Computed values

We ran PET-OMat-S+D3(BJ) (machine-learned potential) on C2N2O6S2 (space group C2/c) (at 3 GPa) and found that its volume is 11.5 Å³/atom.
We ran HSE06 on TlI-type SnS (biaxial ε_∥ = -2%, (010) plane) and found that its calculated smallest direct gap is 1.221 eV and its hole mass (harmonic mean over directions) is 0.124 m_e. In experiments on unstrained SnS (orthorhombic layered, Pnma), the smallest direct gap is 1.33 eV (single crystal, 300 K, spectroscopic ellipsometry). In experiments on unstrained SnS (orthorhombic, Pnma), the hole mass is 0.95 m_e (density-of-states).